{"formula": "BaSrS2O8", "sg": "R-3", "case": "at 10 GPa", "xc": "HSE", "volume per atom [Å³ per atom]": 13}
{"formula": "TaNbC2", "sg": "P-6m2", "xc": "r2SCAN+SOC", "volume per atom [Å³ per atom]": 13}
{"formula": "Cu2ZnGeTeSe3", "sg": "P1", "xc": "HSE", "volume per atom [Å³ per atom]": 23}
{"formula": "stannite copper cadmium tin sulfide", "xc": "DFT-LDA", "volume per atom [Å³ per atom]": 20}
{"formula": "CaO2 (calcium peroxide)", "sg": "Pna2_1", "xc": "PET-OMat-S (machine-learned potential)", "volume per atom [Å³ per atom]": 13}
{"formula": "TiSnPtSe6", "sg": "P312", "xc": "rVV10", "remark": "doubtful: it relaxed to a cell whose proportions differ from the given one's by over 8%", "volume per atom [Å³ per atom]": 25}
{"formula": "TaZr2W3C3", "sg": "P3m1", "xc": "rSCAN", "volume per atom [Å³ per atom]": 14}
{"formula": "AgAlSTe", "sg": "I2_12_12_1", "xc": "r²SCAN", "volume per atom [Å³ per atom]": 26}
{"formula": "HgZn3Se2Te2", "sg": "Cm", "xc": "Stillinger-Weber (force field)", "volume per atom [Å³ per atom]": 27}
{"formula": "CsLiCu2Br4", "sg": "I222", "case": "-0.5% uniaxial deformation along [100]", "xc": "vdW-DF3-opt1", "volume per atom [Å³ per atom]": 30}
{"formula": "CdIn2SiO6", "sg": "R3", "xc": "WC", "volume per atom [Å³ per atom]": 12}
{"formula": "NbRuMo2", "sg": "F-43m", "xc": "DFT-LDA", "volume per atom [Å³ per atom]": 15}
{"formula": "HfSnSSe3", "sg": "P3m1", "case": "at 2 gigapascals", "xc": "rev-vdW-DF2", "volume per atom [Å³ per atom]": 24}
{"formula": "Pt5Cd", "sg": "P4/mmm", "xc": "HSE12", "volume per atom [Å³ per atom]": 16}
{"formula": "3C-germanium carbide", "xc": "AFQMC", "volume per atom [Å³ per atom]": 12}
{"formula": "V4Cr", "sg": "I4/m", "xc": "r²SCAN", "volume per atom [Å³ per atom]": 13}
{"formula": "CsAgPo", "sg": "P4/nmm", "case": "+3% (001) biaxial strain", "xc": "DFT-LDA", "volume per atom [Å³ per atom]": 37}
{"formula": "L11 CuNi", "sg": "R-3m", "xc": "r2SCAN+rVV10", "volume per atom [Å³ per atom]": 11}
{"formula": "ZrScRh10", "sg": "C2/m", "xc": "HSEsol", "volume per atom [Å³ per atom]": 14}
{"formula": "LuScB2O6", "sg": "R-3", "xc": "CAM-B3LYP", "volume per atom [Å³ per atom]": 11}
{"formula": "MgTiSe3", "sg": "R-3", "xc": "DFT-LDA", "volume per atom [Å³ per atom]": 21}
{"formula": "AuCuZn4", "sg": "C2/m", "xc": "HSE", "volume per atom [Å³ per atom]": 15}
{"formula": "beta-silicon nitride", "xc": "PET-OMat-S (machine-learned potential)", "volume per atom [Å³ per atom]": 11, "experiment": "volume = 10.40 Å³/atom (295 K, diffraction)"}
{"formula": "Cd3ZnO4", "sg": "P-43m", "case": "+0.5% biaxial strain in the (110) plane", "xc": "HISS", "volume per atom [Å³ per atom]": 15}